formula & symmetry & system & measured & theory & result \\
\hline
H on Si(111) at +2% strain & - & - & - & VASP (HSE06) & E_vac − E_CBM 3.86 eV \\
monoclinic LaAu3O6(001) slab & C2/m & - & - & HSE06, with the vacuum from r2SCAN+rVV10 & HSE06 ionization potential 6.63 eV; E_vac − EC (HSE06) 4.10 eV \\
matlockite-type BaIF & - & - & - & HSE06 hybrid DFT & computed Eg 4.99 eV \\
3R-NbSe2 & - & - & - & optB86b-vdW & E_form -0.87 eV/atom \\
trigonal CdAs2O6 & P-31m & - & - & r2SCAN+rVV10 & net magnetization 0.00 μ_B/atom \\
hcp Al(0001) slab & P6_3/mmc & - & Al (Fm-3m): mean surface energy 1.14 J/m² (at 23-32% of melting temperature, possibly oxidized surface, void annealing) & r2SCAN meta-GGA & E_surf 0.84 J m-2 \\
orthorhombic Ca2Si & - & - & formation enthalpy -168 kJ/mol (powder, 298 K, Knudsen effusion mass spectrometry and microbalance) & r2SCAN+rVV10 & E_form -0.56 eV/atom \\
tetragonal YRe4Al8 & I4/mmm & - & - & r2SCAN meta-GGA & E_form -0.41 eV/atom \\
trigonal RhTeI & P-3m1 & - & - & r2SCAN+rVV10 & E_form -0.41 eV/atom \\
rhombohedral HgCd2Br4Cl2 & R-3m & - & - & HSE06 hybrid DFT & computed Eg 3.15 eV \\
BaAuH & P63/mmc & (11-20) surface & - & r2SCAN+rVV10 & WF 2.37 eV \\
monoclinic SrSn3S4 & Cm & - & - & r2SCAN+rVV10 & cell volume per atom 25.4 Å3/atom \\